Simulation summary

cubic CdPtAgGa [No. 216] by MACE-MPA-0 (machine-learned potential) -> cell volume per atom 17.4 Å^3/atom
monoclinic ordered W0.5Mo0.5SSe [No. 6], (001)-plane biaxial strain: -0.5% by PET-OMat-S+D3(BJ) (machine-learned potential) -> cell volume per atom 18.6 Å^3/atom
trigonal ordered In0.25Ga0.25Al0.5P [No. 156], (0001)-plane biaxial strain: +3% by GFN1-xTB (tight binding) -> cell volume per atom 23.8 Å^3/atom
orthorhombic TaMo [No. 65], (100)-plane biaxial strain: +2.25% by EAM (force field) -> cell volume per atom 17.0 Å^3/atom
triclinic ordered Cd0.5Zn0.5PtF6 [No. 2] by PBE -> cell volume per atom 14.0 Å^3/atom
trigonal Pb3C2Ge [No. 156] by MACE-MPA-0 (machine-learned potential) -> cell volume per atom 22.8 Å^3/atom
W2MoSi6 [C222], -1% biaxial strain in the (010) plane by PET-MAD-S 1.6 (machine-learned potential) -> cell volume per atom 13.1 Å^3/atom
SnGeSe2 [R-3m], -2.4% biaxial strain in the (0001) plane by LDA -> cell volume per atom 22.7 Å^3/atom
tetragonal Ta2Zr2CN3 [No. 123], P = 8 GPa by PBE -> cell volume per atom 11.2 Å^3/atom
trigonal In6PAs5 [No. 156] by MACE-MPA-0 (machine-learned potential) -> cell volume per atom 29.2 Å^3/atom
hexagonal TaNb4VN6 [No. 174], +2% strain applied along the [1-100] axis by PBEsol -> cell volume per atom 11.0 Å^3/atom
cubic NaDyPd6O8 [No. 200] by PBEsol -> cell volume per atom 11.7 Å^3/atom
tetragonal ordered PbHf0.5Zr0.5O3 [No. 123] by PBEsol -> cell volume per atom 14.0 Å^3/atom
Ge2SeTe [R-3m] by PBE -> cell volume per atom 25.2 Å^3/atom
cubic Te3MoO12 [No. 229] by MACE-MPA-0 (machine-learned potential) -> cell volume per atom 13.9 Å^3/atom
Nb3Al5 [Pmmm] by MACE-MPA-0 (machine-learned potential) -> cell volume per atom 16.4 Å^3/atom
orthorhombic Li2AgAuPd2O4 [No. 25] by PET-OMat-S (machine-learned potential) -> cell volume per atom 12.9 Å^3/atom
Ca2FeSbO6 [P21/m], at 3 GPa by PBE (remark: not the ground state) -> cell volume per atom 11.8 Å^3/atom
rhombohedral ordered In0.4Ga0.6N [No. 160] by LDA -> cell volume per atom 12.8 Å^3/atom
hexagonal GeZnSSe [No. 187] by rev-vdW-DF2 -> cell volume per atom 26.7 Å^3/atom
cubic HfPb [No. 221] by PET-OMat-S (machine-learned potential) -> cell volume per atom 24.0 Å^3/atom
trigonal ordered NbWS0.5Se3.5 [No. 156], P = 8 GPa by PBE+D3(BJ) -> cell volume per atom 18.1 Å^3/atom
body-centered cubic Ta, P = 5 GPa by PET-OMAD-S (machine-learned potential) -> cell volume per atom 17.2 Å^3/atom [measured: Ta (Im-3m) at ambient pressure: volume = 18.06 Å³/atom (diffraction)]
cubic LiAg2 [No. 227] by PBE -> cell volume per atom 19.8 Å^3/atom
rhombohedral ordered Ga0.5Al0.5Bi [No. 160] by PBE -> cell volume per atom 33.9 Å^3/atom
tetragonal Sn2FeNbO6 [No. 123] by PBEsol -> cell volume per atom 12.1 Å^3/atom
monoclinic ZnV2O6 [No. 5], +0.5% strain applied along the [001] axis by PBEsol -> cell volume per atom 13.2 Å^3/atom [measured: unstrained ZnV2O6 (C2): volume = 11.07 Å³/atom (diffraction)]
tetragonal La2ScAlO6 [No. 127] by PBEsol -> cell volume per atom 11.9 Å^3/atom
hexagonal ZnTe [No. 186], (0001)-plane biaxial strain: +1% by Stillinger-Weber (force field) -> cell volume per atom 28.7 Å^3/atom [measured: unstrained ZnTe (P63mc): volume = 27.59 Å³/atom (diffraction)]
tetragonal ordered Ta0.5Nb0.5Ru [No. 123], (001)-plane biaxial strain: +1.6% by optB88-vdW -> cell volume per atom 16.3 Å^3/atom
AgZn [P4/mmm], started as Cmmm by revPBE+D3(BJ) -> cell volume per atom 14.9 Å^3/atom [measured: AgZn (Pm-3m): volume = 15.72 Å³/atom (diffraction)]
monoclinic CoZnO2 [No. 8] by PBE -> cell volume per atom 12.1 Å^3/atom